Calculations on a freestanding sheet of SnNbTe4 with LDA yield a calculated band gap of 0.0 eV. With PBEsol, we obtain for MnP-type nickel monosilicide (+2.4% biaxial strain in the (001) plane, other dimensions held) a density of states within about 0.2 eV of the Fermi energy of 0.256 states/eV per atom, an E_strain of 17.27 meV per atom and a mean in-plane stress (negative in compression) of 9.405 GPa. Calculations on trigonal Co8MoNbTa2 (space group #156) (+1.6% uniaxial strain along [0001]) with PBE yield a density of states within about 0.4 eV of the Fermi energy of 1.503 states/eV per atom, a DOS spin polarization near E_F of -12.33 %, a highest spin moment of any atom of 1.104 μB, an E_strain of 3.004 meV per atom and a tension-positive uniaxial stress of 4.672 GPa. With SevenNet-0+D3(BJ) (machine-learned potential), we obtain for rhombohedral MoSeTe (space group #160) a B_0 of 53 GPa. Calculations on monoclinic HfSiN2O (space group #4) (on the lattice of GeSiN2O) with r2SCAN (remark: doubtful) yield a CBM effective mass of 2.12 mₑ. Calculations on cubic SnFeOs2 (space group #225) with LDA yield an E_form of 0.5 eV/atom. Calculations on rhombohedral HfMg2GeO6 (space group #146) with MACE-MPA-0 (machine-learned potential) (remark: without LO-TO splitting) yield an ω_max(Γ) of 666 1/cm. Calculations on cubic GaTi3N4 (space group #221) with PET-OMat-S (machine-learned potential) yield an E_form of -1.2 eV/atom. Calculations on tetragonal FeSrNC2 (space group #123) (on the lattice of SrFeNO2) with PBE yield a density of states within about 0.2 eV of the Fermi energy of 0.901 states/eV per atom and a highest spin moment of any atom of 1.291 μB. With r2SCAN, we obtain for orthorhombic ordered InTe0.5S0.5 (space group #69) (+1.6% uniaxial strain along [001]) an E_strain of 0.749 meV per atom and a tension-positive uniaxial stress of 0.504 GPa. Calculations on monoclinic ordered Hf0.25Zr0.5Ti0.25O2 (space group #12) with PBEsol yield an atomic volume of 12 Å³/atom. With PBEsol+D3, we obtain for trigonal ZnHgMgTe3 (space group #156) (P3m1 order with 50% unlike pairs) (remark: doubtful: it includes the strain energy of another functional's geometry) a total energy with respect to the P3m1 configuration with 33% unlike-atom pairs of 1.536 meV per atom. Calculations on tetragonal MnVP (space group #129) (+3% biaxial strain in the (110) plane) with MACE-MPA-0 (machine-learned potential) yield an atomic volume of 12 Å³/atom. With PBEsol, we obtain for Ge2ScGa3S8 (space group C222) a density of states within about 0.4 eV of the Fermi energy of 0.227 states/eV per atom. With PET-OMat-S (machine-learned potential), we obtain for MgCdZn2O4 (space group Cm) (+1.5% uniaxial strain along [010]) an E_strain of 0.904 meV per atom and a tension-positive uniaxial stress of 1.421 GPa. Measurements on unstrained FePt3 (disordered fcc, Fm-3m) find a saturation moment per atom of 1 μB (disordered by cold working, low temperature). With PBE, we obtain for cubic FePt3 (space group #221) (on the lattice of Ni3Fe) a magnetic moment per atom of 0.8 Bohr magnetons per atom. Calculations on rutile-type tungsten(IV) oxide with PET-MAD-S 1.6 (machine-learned potential) yield a lowest optical-branch frequency at the BZ center (negative for an imaginary mode) of 145.4 1/cm. Calculations on calcite-type gallium orthoborate with HSE06@PBE yield a calculated band gap of 5.6 eV. Calculations on orthorhombic ordered Sn0.25Si0.25Ge0.5 (space group #25) (-2% biaxial strain in the (010) plane) with r2SCAN yield an E_strain of 9.951 meV per atom and a mean in-plane stress (negative in compression) of -3.132 GPa. Experiment gives unstrained BAs (cubic (zinc blende), F-43m) a band gap of 1.82 eV (single crystal, 300 K, UV-visible absorption). With HSE06@PBE, we obtain for wurtzite BAs (space group P63mc) (+1% biaxial strain in the (0001) plane) a calculated band gap of 1.8 eV. Calculations on Pb2ZrTiO6 (space group Amm2) (+2.25% biaxial strain in the (001) plane, other dimensions held) with PBEsol (remark: doubtful) yield a CBM effective mass of 0.49 mₑ. With MACE-MPA-0 (machine-learned potential), we obtain for trigonal lanthanum lutetium oxide (space group #156) (+1.5% biaxial strain in the (0001) plane) an atomic volume of 15 Å³/atom. Calculations on tetragonal ordered Cd0.5Zn0.5Se (space group #115) (+3% biaxial strain in the (001) plane, other dimensions held) with r2SCAN yield a CBM effective mass of 0.10 mₑ. Calculations on trigonal ordered WSe1.25Te0.75 (space group #156) with HSE06@PBE yield a calculated band gap of 0.9 eV.